Compound & Space group & Case & Method & Remark & Result & lab value \\
\hline
Ge2NbTa2 & P4/mbm & - & PET-OMAD-S (machine-learned potential) & - & formation enthalpy -0.41 eV per atom & - \\
Cu2ZnGeSeSTe2 & Cm & - & PBEsol & - & formation enthalpy -0.24 eV per atom & - \\
Ca4F5H3 & P-43m & - & PBEsol & - & polycrystalline longitudinal sound velocity 6.716 km/s; isotropic aggregate V_S 3.791 km/s; Debye temperature (elastic) 531.5 K & - \\
AsBi3In4 & R3m & at the lattice parameters of Ga4AsBi3 & r2SCAN+SOC & - & DOS within ~0.2 eV of E_F 0.038 states/eV per atom & - \\
Al2CdCl8Zn & P1 & - & LDA & - & formation enthalpy -1.61 eV per atom & - \\
Ga5In2P7 & I-4m2 & - & r²SCAN & without LO-TO splitting & highest-frequency Γ mode without LO–TO splitting 379 1/cm & - \\
RbSe2Ta & P-6m2 & - & PBEsol & - & electron band mass 0.53 m0 & - \\
CNTa4 & C2/m & - & HSE06 & doubtful: it includes the strain energy of another functional's geometry & formation enthalpy -0.87 eV per atom & - \\
scandium sesquiselenide (Sc2Se3) & Pnma & - & HISS & - & calculated energy band gap 0.86 eV & Sc2Se3 (Fddd): band gap 2.13 eV \\
germanium disulphide (GeS2) & I-42d & pressurized to 4 GPa & HSE06 & - & calculated smallest valence-to-conduction band gap at the same k-point 3.553 eV & - \\
MgTe & F-43m & - & WC & - & calculated energy band gap 2.29 eV & band gap 3.6 eV \\
GeSi5N8 & F-43m & at 4 GPa & r²SCAN & - & lowest zone-centre optic mode frequency (negative when imaginary) 301.5 1/cm; average lattice thermal conductivity at 300 K 91.90 W/mK; direction-averaged lattice contribution to the thermal conductivity at 300 K with every element isotopically pure 98.49 W/mK & - \\
BiCa2InS5 & Cmc2_1 & - & vdW-DF-cx & - & calculated smallest valence-to-conduction band gap at the same k-point 1.831 eV & - \\
CsRb3Sr2Ca2As4 & Fmm2 & - & r2SCAN+D3(BJ) & - & direction-averaged optical dielectric constant 5.321; directionally averaged long-wavelength refractive index 2.307 & - \\
Au4CaSrY2Zn4 & C2/m & - & r²SCAN & - & mean atomic volume 22.2 A^3/atom & - \\
Ga5InP3Sb3 & P3m1 & - & MACE-MPA-0 (machine-learned potential) & - & bulk modulus 51 GPa & - \\